Computed values

Crystal, Space group, Method, Volume per atom [A^3/atom], observed
Al2Te3, No. 9, r2SCAN+rVV10, 31.7, -
Nb2O5, I4mm, DFT-r2SCAN, 14.2, Nb2O5 (C2/c): volume 11.91 Å³/atom (diffraction)
Y2Cu2O2(OH)SeS, No. 164, r2SCAN+D4, 15.1, -
CaNiO3, P6322, DFT-r2SCAN, 12.2, -
Co2AlGe, No. 225, DFT-r2SCAN, 11.5, -
KAl6O2N5, No. 115, r2SCAN+rVV10, 11.1, -
InTe2, No. 164, rev-vdW-DF2, 30.5, -
TiMo2In, No. 129, DFT-r2SCAN, 17.9, -
SiTeSe, No. 12, r2SCAN+rVV10, 31.6, -
BaSrCaH4Cl2, No. 107, DFT-r2SCAN, 18.8, -
LiVO3, No. 29, r2SCAN+U, 11.7, -
Cu3PSe3S, Cm, HSEsol, 19.2, -